First-principles data

| compound | symmetry | system | experiment | method | remark | cell volume per atom [Å³ per atom] |
|---|---|---|---|---|---|---|
| KAl2BiO6 | R3 | at 8 GPa | - | r²SCAN | - | 10 |
| Gd₂La₂ON₃ | Pm, #6 | - | - | BEEF-vdW | - | 17 |
| KLiTe | Pnma, #62 | - | KLiTe (P4/nmm): volume 30.12 Å³/atom (diffraction) | HSE | - | 29 |
| Ba₄Zn | I4/mmm, #139 | - | - | GGA-PBEsol | - | 47 |
| Ba2PtAgN | P4/mmm | - | - | WC | - | 25 |
| InB₄N₅ | Imm2, #44 | - | - | HSE | - | 7 |
| MnP-type PtSi | - | - | volume 14.79 Å³/atom (diffraction) | r²SCAN | - | 15 |
| Ti₄PtCu | Cmmm, #65 | - | - | GGA-PBEsol | doubtful: it relaxed to a cell whose proportions differ from the given one's by over 8% | 15 |
| CaAlNO | Pmc2₁, #26 | - | - | MACE-MPA-0 (machine-learned potential) | - | 14 |
| ordered In₀.₄Ga₀.₆N | I4̄m2, #119 | at 2 GPa | - | PET-OMat-S (machine-learned potential) | - | 13 |
| V₂Ni₂PtPd | Pmm2, #25 | -1.5% biaxial strain in the (100) plane | - | CHGNet 0.3.0 (machine-learned potential) | - | 13 |
| magnetite (Fe₃O₄) | Fd3̄m, #227 | +1.5% uniaxial strain along [001] | unstrained Fe3O4 (Fd-3m): volume 10.49 Å³/atom (diffraction) | r²SCAN | - | 11 |
| LuTaO₄ | P2/c, #13 | +0.8% uniaxial strain along [010] | unstrained LuTaO4 (P2/c): volume 11.92 Å³/atom (diffraction) | HSE | - | 12 |
| BaLa₃Pd | Pm3̄m, #221 | - | - | WC | - | 39 |
| L12 Pt3Fe | Pm-3m | - | volume 14.42 Å³/atom (diffraction) | r2SCAN+rVV10 | - | 15 |
| Sc2SbAsO6 | R3m | +0.8% biaxial strain in the (10-10) plane | - | HSE | - | 15 |
| ordered Sc₀.₅In₀.₅N | R3m, #160 | +1.5% uniaxial strain along [0001] | - | PET-MAD-S 1.6+D3(BJ) (machine-learned potential) | - | 15 |
| Sn5SSe2Te2 | R3m | - | - | LDA | - | 27 |
| Nb₂Ru | P3̄m1, #164 | at 2 GPa | - | MS0 | - | 16 |
| AuCoS₂ | P6₃/mmc, #194 | - | - | HSE | - | 17 |
| Li₂Zn₂PSb | R3m, #160 | - | - | LDA | - | 17 |
| GaAl₅Sb₃As₃ | P3m1, #156 | - | - | PET-OMAD-S (machine-learned potential) | - | 26 |
| Ga2SeTe2 | Imm2 | +2% biaxial strain in the (001) plane | - | r²SCAN | - | 31 |
| In3Al2AsSb4 | R3m | - | - | BEEF-vdW | - | 33 |